DFT results

AlCuNi2 (Pmmn), lattice fixed to that of Ni2CuSn / DFT-PBEsol / density of states within about 0.2 eV of the Fermi level: 0.479 states/eV per atom
TiTa2Fe3 (P4/mmm) / DFT (LDA) / density of states within about 0.2 eV of the Fermi level: 0.863 states/eV per atom / spin polarisation near the Fermi level: 58.34 % / shear modulus (Hill average): 71.68 GPa / Young's modulus (Hill average): 195.9 GPa / elastic constant C11: 340.1 GPa / elastic constant C12: 185.7 GPa
tetragonal yttrium dicarbide / hybrid DFT (HSE06) / density of states within about 0.2 eV of the Fermi level: 0.217 states/eV per atom / mean Fermi velocity: 10.67 10⁵ m/s
Ni4IrW (F-43m), biaxially strained by -0.5% in the (001) plane / optB88-vdW / density of states within about 0.2 eV of the Fermi level: 1.047 states/eV per atom
BiSn2Cu6Sb (P-6m2) / WC (remark: doubtful: the k-mesh, or the interpolation on it, may be too coarse) / density of states within about 0.2 eV of the Fermi level: 0.328 states/eV per atom
CoZr2Ge (P21/m), biaxially strained by +0.5% in the (010) plane / DFT-PBEsol / density of states within about 0.2 eV of the Fermi level: 0.941 states/eV per atom / energy relative to the unstrained cell: 0.435 meV/atom / mean in-plane stress, positive in tension: 0.834 GPa
Sr2AuPd3Ga4 (P-4m2) / SCAN / density of states within about 0.2 eV of the Fermi level: 0.495 states/eV per atom
NbV2Se4Te2 (P-6m2) / mBEEF / density of states within about 0.2 eV of the Fermi level: 0.385 states/eV per atom / spin polarisation near the Fermi level: 37.14 % / largest spin moment on one atom: 1.400 μB
TiNb2Ru4Al (R-3m), +2% biaxial strain in the (0001) plane / DFT (r2SCAN) / density of states within about 0.2 eV of the Fermi level: 0.458 states/eV per atom / energy relative to the unstrained cell: 14.68 meV/atom / mean in-plane stress, positive in tension: 7.633 GPa
InGa3As2Bi2 (Pmm2), lattice fixed to that of InGa3As2Sb2 / DFT (r2SCAN) / density of states within about 0.2 eV of the Fermi level: 0.021 states/eV per atom
Pd3InSn2 (P-6m2), at 2 GPa / DFT (LDA) / density of states within about 0.2 eV of the Fermi level: 0.483 states/eV per atom
Ta7In (Cmmm), at 9 GPa / DFT-PBEsol / density of states within about 0.2 eV of the Fermi level: 0.738 states/eV per atom
Ni2Pd2CoFe5 (P4/mmm) / HISS / density of states within about 0.2 eV of the Fermi level: 0.342 states/eV per atom / spin polarisation near the Fermi level: -45.51 % / largest spin moment on one atom: 3.442 μB
CuCaAsF (P4/nmm), under uniaxial strain of +1% in the [100] direction, other dimensions fixed / hybrid DFT (HSE06) / density of states within about 0.2 eV of the Fermi level: 0.182 states/eV per atom / energy relative to the unstrained cell: 0.602 meV/atom / uniaxial stress, positive in tension: 1.029 GPa
GdNi2P2 (I4/mmm), +0.8% uniaxial strain along [100] / DFT-PBEsol / density of states within about 0.2 eV of the Fermi level: 0.342 states/eV per atom / spin polarisation near the Fermi level: -2.64 % / largest spin moment on one atom: 6.750 μB / energy relative to the unstrained cell: 0.614 meV/atom / uniaxial stress, positive in tension: 1.859 GPa
NaCl-type neptunium nitride / r²SCAN+SOC / density of states within about 0.2 eV of the Fermi level: 1.143 states/eV per atom / largest spin moment on one atom: 2.942 μB / largest orbital moment on one atom, in size: 1.692 μB; vs measured: ordered moment 1.4 μB (polycrystal, for Np)